First-principles data

- Ga5AlN6 (P3m1), +0.5% uniaxial strain along [11-20]: PBEsol hole mass (harmonic mean over directions) 0.531 m_e, energy relative to the unstrained cell 0.254 meV/atom, uniaxial stress, positive in tension 1.494 GPa
- WC-type VN: r2SCAN volume 8.5 Å³/atom [lab value: VN (Fm-3m): volume = 8.82 Å³/atom (293 K, diffraction)]
- fcc Al: PBE bulk modulus 79 GPa [lab value: bulk modulus = 75 GPa (adiabatic)]
- L12 MnNi3 (Pm-3m): MEAM (force field) shear modulus (Hill average) 71.22 GPa, Young's modulus (Hill average) 188.2 GPa, elastic constant C11 238.4 GPa, elastic constant C12 143.4 GPa, elastic constant C44 93.45 GPa